Q: What does r2SCAN give for TiCoZn2 (space group I4/mmm)?
A: The net magnetic moment μ is 0.00 μB/atom.

Q: What does HSE06 give for Cu6GeSi2S9 (space group Imm2)?
A: The computed E_g is 0.81 eV.

Q: What does r2SCAN give for double perovskite Ba2CaIrO6?
A: The mean atomic volume is 14.7 Å³ per atom.
In experiments on it, the volume is 14.63 Å³/atom (298 K, diffraction).

Task: estimate the r2SCAN result for Ba2Pt(OH)2S2 (space group C2/m).
Answer: mean surface energy of the equilibrium morphology 0.41 J/m^2, percentage of total facet area from the dominant form in the equilibrium morphology 23 %, flatness of the Wulff construction 1.07, elongation of the equilibrium morphology 1.54, sphericity Ψ of the equilibrium particle shape 0.91 and formation energy ΔE_f for a 5 nm crystallite -1.633 eV per atom

Q: What does r²SCAN+U give for CuCo2O3(OH) (space group Pmn21)?
A: The density is 5.82 g/cm3 and the energy relative to the most stable decomposition products is 19 meV per atom.

Q: What does the study of adsorption in HSE06 (starting from r²SCAN+rVV10's structures) give for a (001) slab of NbF4 (space group I4/mmm)?
A: The ΔE_ads(CO) at the HSE06 level is 0.03 eV.

Task: estimate the HSE06+D3 result for Hg2CdSe2S (space group Cmc21).
Answer: computed minimum direct band gap 0.67 eV, computed band gap including spin-orbit coupling 0.59 eV, density 7.24 g/cm3 and energy relative to the most stable decomposition products 23 meV per atom

Task: estimate the HSE06 result for NaH2S3 (space group P1).
Answer: computed minimum direct band gap 3.50 eV

Q: What does HSE06 give for AcCu8In7O16 (space group Cmcm)?
A: The density is 6.47 g/cm3 and the energy relative to the most stable decomposition products is 31 meV per atom.

Task: estimate the r2SCAN result for GaZr4N3 (space group P63/mmc).
Answer: density 7.03 g/cm3, energy relative to the most stable decomposition products 33 meV per atom, cohesion energy 6.61 eV per atom and electronic density of states at the Fermi level N(E_F) 0.24 per eV per atom

Task: estimate the r²SCAN+rVV10 result for a (10-2) slab of ZnTiN2 (space group P21).
Answer: surface formation energy 1.78 J/m^2

Task: estimate the r²SCAN+rVV10 result for Zn2BeTe3 (space group Imm2).
Answer: B_0 55 GPa

Q: What does HSE06 give for Sb2TeSe2 (space group R3m)?
A: The computed minimum direct band gap is 0.64 eV.

Q: What does HSE06 give for Sr4Bi2Se (space group I-42d)?
A: The computed minimum direct band gap is 1.24 eV and the computed band gap including spin-orbit coupling is 0.75 eV.

Q: What does r2SCAN give for a (211) slab of Cu3In5Sb2S6 (space group I-43m)?
A: The surface formation energy is 0.47 J/m^2.

Q: What does r2SCAN give for a (0001) slab of Sr3SnTe4 (space group R-3m) (another termination) (remark: may be polar)?
A: The surface formation energy is 1.18 J/m^2.

Task: estimate the G0W0@r²SCAN result for NaCl-type SrS (start: r²SCAN).
Answer: minimum direct band gap E_g (G0W0 on r2SCAN) 4.91 eV and energy of the minimum direct gap above E_g in r²SCAN-based G₀W₀ 0.53 eV
As measured, it has a smallest direct gap of 4.83 eV (NaCl structure, 2 K, at X).

Q: What does r2SCAN give for Ti3Pt2C2 (space group P63mc)?
A: The E_form is -0.89 eV per atom.

Q: What does r2SCAN give for Nb10Co2Pt3 (space group Pnnm)?
A: The B_0 is 212 GPa.

Task: estimate the r2SCAN result for half-Heusler NbCoSb.
Answer: B_0 168 GPa

Task: estimate the r²SCAN+D4 result for SbTe2 (space group P63mc).
Answer: density 6.35 g/cm3 and electronic density of states at the Fermi level N(E_F) 0.658 per eV per atom

Q: What does r²SCAN+rVV10 give for a (10-1) slab of Mg2InGaI6 (space group P21/m)?
A: The surface formation energy is 0.19 J/m^2.

Task: estimate the r²SCAN+U result for MgNiO3 (space group R-3).
Answer: mean atomic volume 9.3 Å³ per atom

Task: estimate the r²SCAN+rVV10 result for HgZn6O7 (space group C2).
Answer: density 6.78 g/cm3, energy relative to the most stable decomposition products 34 meV per atom and cohesion energy 3.66 eV per atom